Simulation summary

1. NbRu in P4/mmm, +3.6% shear strain between [110] and [001]: PET-OMat-S (machine-learned potential) strain energy 3.126 meV atom⁻¹, τ_shear 1.757 GPa
2. diamond (C), -0.75% biaxial strain in the (111) plane: DFT (PBEsol) volume per atom 5.5 Å3/atom; vs lab value: unstrained C (Fd-3m): volume 5.67 Å³/atom (293 K, diffraction)
3. Ti2Te3 in P-31c: DFT (r2SCAN) density of electronic states g(E) within roughly 0.4 eV on either side of the Fermi level 0.651 states/eV per atom
4. Ni3Ag3Sn2 in Pm: MACE-MPA-0 (machine-learned potential) formation enthalpy 0.02 eV per atom
5. TaNbMo2P4 in Pmm2: PET-OMat-S (machine-learned potential) formation enthalpy -0.79 eV per atom
6. Ta3Co3Ge2Si in P-6: WC (remark: doubtful: it includes the strain energy of another functional's geometry) formation enthalpy -0.48 eV per atom
7. Mg17La2Co4 in I-42m: DFT (PBE) formation enthalpy -0.03 eV per atom
8. CsCl-type CsI in Pm-3m, at 8 GPa: DFT (r2SCAN) average electron effective mass 0.40 m_e; vs lab value: CsI (CsCl type, Pm-3m) at ambient pressure: electron mass 0.96 m_e (polaron mass)
9. ZrTi5N6 in C2/m, -3% biaxial strain in the (001) plane, other dimensions held: DFT (PBE) average distance from each atom to its closest neighbor 2.077 angstrom, minimum distance from N to its nearest neighbors 2.050 angstrom, longest center-to-vertex distance in the N coordination polyhedron 2.210 angstrom
10. VMoN2 in P6_3/mmc, +1.6% biaxial strain in the (0001) plane, other dimensions held: LAK density of electronic states g(E) within roughly 0.2 eV on either side of the Fermi level 0.295 states/eV per atom
11. ZrSnSi2O8 in Immm, -1.5% biaxial strain in the (001) plane: CHGNet 0.3.0 (machine-learned potential) volume per atom 10.1 Å3/atom
12. ScAlSi2O7 in C2, +1.5% biaxial strain in the (100) plane: rigid-ion Morse (force field) volume per atom 10.9 Å3/atom
13. Ba2ZrSnO6 in P4/mmm: DFT (PBEsol) formation enthalpy -2.90 eV per atom
14. SrSnTi2O6 in P4mm: MACE-MPA-0 (machine-learned potential) (remark: doubtful: it relaxed to a cell whose proportions differ from the given one's by over 8%) formation enthalpy -2.85 eV per atom
15. PbSiCSn in P3m1, on the lattice of GeSiCSn: DFT (PBE) average distance from each atom to its closest neighbor 2.248 angstrom, Pb-site bond distance averaged over the first neighbor shell 2.707 angstrom
16. VO2 in Pnma: DFT (PBEsol) largest atomic spin magnetic moment 1.022 Bohr magnetons
17. Sn5Si3 in Cm, +2.25% shear strain between [010] and [001]: DFT (r2SCAN) average distance from each atom to its closest neighbor 2.628 angstrom, minimum distance from Si to its nearest neighbors 2.587 angstrom, longest center-to-vertex distance in the Si coordination polyhedron 2.668 angstrom
18. Cd4SSeTe2 in C2/m: DFT (PBE) density of electronic states g(E) within roughly 0.2 eV on either side of the Fermi level 0.281 states/eV per atom
19. ordered InP0.5Sb0.5 in P4/mmm: PET-MAD-S 1.6 (machine-learned potential) G_VRH 34.89 GPa, modulus of elasticity (Hill average) 88.77 GPa, elastic stiffness constant C11 108.8 GPa, elastic stiffness constant C12 57.89 GPa, elastic stiffness constant C13 28.78 GPa, elastic stiffness constant C33 136.5 GPa
20. ordered MoSe1.25Te0.75 in Pm, -1.5% biaxial strain in the (001) plane: hybrid DFT (HSE06) calculated lowest direct bandgap 1.288 eV
21. ScCu2 in P6/mmm, at 3 GPa: vdW-DF-cx volume per atom 14.6 Å3/atom
22. CsSrI3 in Pm-3m: PBE+D3 (remark: doubtful) orientationally averaged effective hole mass (harmonic average) 1.213 m_e
23. Pd2GeSi in Pmn21: PET-OMat-S (machine-learned potential) volume per atom 15.8 Å3/atom
24. NbMoSe2Te2 in P3m1: PBE+D3(BJ) density of electronic states g(E) within roughly 0.2 eV on either side of the Fermi level 0.587 states/eV per atom
25. PtPdGeSi in Pm: r2SCAN+rVV10 density of electronic states g(E) within roughly 0.2 eV on either side of the Fermi level 0.262 states/eV per atom
26. PbSnBr4 in P4/nmm: DFT (PBE) calculated lowest direct bandgap 1.649 eV
27. CePdAs in P6_3/mmc: DFT (PBEsol) density ρ 8.673 g/cc, average distance from each atom to its closest neighbor 2.702 angstrom, a-axis length 4.300 angstrom, lattice constant c 7.688 angstrom, mean distance between the palladium site and the 3 closest atoms 2.482 angstrom; vs lab value: a = 4.376, c = 7.812 Å
28. SrBaZr2O6 in Amm2: PET-OMat-S (machine-learned potential) volume per atom 14.9 Å3/atom
29. MoSTe in R3m: PBE+D3(BJ) wavenumber of the lowest-lying optical phonon at the Brillouin zone centre (negative if imaginary) 162.1 cm⁻¹
30. InAlBi2 in R3m, +1.6% biaxial strain in the (0001) plane: DFT (PBEsol) volume per atom 35.5 Å3/atom
31. Cr2WAlN4 in P3m1: MACE-MPA-0 (machine-learned potential) (remark: without LO-TO splitting) top zone-centre optical mode 581 cm⁻¹
32. Ca3SiGe5 in R3, -2.4% biaxial strain in the (0001) plane: DFT (PBE) volume per atom 22.8 Å3/atom